[LAK] TaNb3Pt8 in Immm: near-Fermi-level density of states (DOS, window half-width ≈ 0.4 eV) = 0.385 states/eV per atom
[GLLB-SC] C₁₂H₁₄Cl₄N₄O₂Pt in P-1, at p = 3 GPa (remark: doubtful): hole effective mass (harmonic mean over directions) = 4.079 m_0
[DFT-HSE06] B1 Co1 in I4₁/amd, under biaxial strain of +1% in the (001) plane, other dimensions fixed: near-Fermi-level density of states (DOS, window half-width ≈ 0.2 eV) = 0.262 states/eV per atom, E_strained − E_unstrained = 3.404 meV per atom, avg. in-plane stress (+ = tension) = 7.096 GPa
[Stillinger-Weber (force field)] Cd7Se6Te in R3m: bulk modulus = 51 GPa
[DFT-r2SCAN] Cs1 Na1 Po1 in P4/nmm: ΔHf = -1.11 eV/atom
[PBEsol+DMFT] brannerite-type ZnV₂O₆, under biaxial strain of +3% in the (010) plane, other dimensions fixed: calculated band gap = 2.77 eV; vs observed: unstrained ZnV2O6 (C2/m): band gap = 2.09 eV (powder, diffuse reflectance)
[DFT (LDA)] Al6 Ni1 Ti1 in C2/m, 83% unlike-species pairs, C2/m ordering: near-Fermi-level density of states (DOS, window half-width ≈ 0.4 eV) = 0.451 states/eV per atom
[DFT-HSE06] In1 Te2 Tm1 in R-3m: near-Fermi-level density of states (DOS, window half-width ≈ 0.2 eV) = 1.028 states/eV per atom, spin polarisation near the Fermi level = -65.66 %, highest spin moment of any atom = 1.246 Bohr magnetons
[DFT-HSE06] As1 Ir1 Te1 in Pca2₁, uniaxially strained by -0.75% along [010]: calculated minimum direct band gap = 1.915 eV, 50th-percentile optical transition energy = 4.628 eV, E_strained − E_unstrained = 1.107 meV per atom, applied uniaxial stress (σ > 0 for tension) = -2.378 GPa
[BLYP] Hf1 Se4 Ta2 in C2/m: near-Fermi-level density of states (DOS, window half-width ≈ 0.2 eV) = 0.530 states/eV per atom
[DFT-HSE06] Hg2Zn4SeTe5 in P3m1: calculated minimum direct band gap = 0.586 eV, hole effective mass (harmonic mean over directions) = 0.183 m_0
[DFT-r2SCAN] Nb5 V2 in I4/mmm, -1.2% (001) biaxial strain: E_strained − E_unstrained = 4.223 meV per atom, avg. in-plane stress (+ = tension) = -3.260 GPa
[MACE-MPA-0 (machine-learned potential)] Nb11 Ru1 in Immm, uniaxially strained by +3% along [010]: E_strained − E_unstrained = 11.23 meV per atom, applied uniaxial stress (σ > 0 for tension) = 6.655 GPa
[SevenNet-l3i5 (machine-learned potential)] Ag1 Mn1 Te2 Tl1 in F222: atomic volume = 29.8 A^3/atom
[mBJ] ordered Cd₀.₅Hg₀.₅S₀.₅Se₀.₂₅Te₀.₂₅ in Amm2: hole effective mass (harmonic mean over directions) = 0.292 m_0
[DFT (LDA)] Mg1 N2 Zr1 in I4₁/amd: elastic stiffness constant C13 = 116.5 GPa, elastic stiffness constant C33 = 306.6 GPa, elastic stiffness constant C44 = 154.6 GPa, ν (Hill average) = 0.213, polycrystalline longitudinal sound velocity = 8.711 km/s, speed of sound (shear waves, polycrystal) = 5.262 km/s
[MACE-MPA-0 (machine-learned potential)] Cu3 Ni3 Sc2 in R32: atomic volume = 13.9 A^3/atom
[DFT-r2SCAN] Ag3 Ga1 in P6₃/mmc: ΔHf = 0.01 eV/atom
[DFT-PBEsol] Al3 As1 N2 in I-4m2, -0.75% (001) biaxial strain: calculated band gap = 0.00 eV
[DFT (LDA)] Co1 Li1 Sn1 Ti1 in F-43m, in the LiTiRhSn lattice: GH = 54.38 GPa, Hill Young's modulus EH = 135.9 GPa, elastic stiffness constant C11 = 157.8 GPa, elastic stiffness constant C12 = 56.83 GPa, elastic stiffness constant C44 = 57.14 GPa
[DFT-PBEsol] Bi2GeTe4 in I-4m2: ΔHf = -0.05 eV/atom; vs observed: Bi2GeTe4 (alloy, R-3m): formation enthalpy = -114 kJ/mol (quantitative DTA)
[LAK] Ba3 O9 Ti2 Zr1 in Amm2: CBM effective mass = 0.75 m_0
[r2SCAN+rVV10] C₂H₇NS in Cc: unit-cell edge length a = 5.182 angstrom, lattice constant b = 9.145 angstrom, c lattice constant = 8.779 angstrom, density = 1.250 g/cm3, average distance from each atom to its closest neighbor = 1.144 angstrom, lattice angle β of the conventional cell = 99.74 deg; vs observed: a = 5.187, b = 9.311, c = 8.847 Å (193 K, X-ray diffraction, on the paper's own axes)
[DFT (LDA)] Au7 Pt1 Ti1 in Imm2: near-Fermi-level density of states (DOS, window half-width ≈ 0.2 eV) = 0.670 states/eV per atom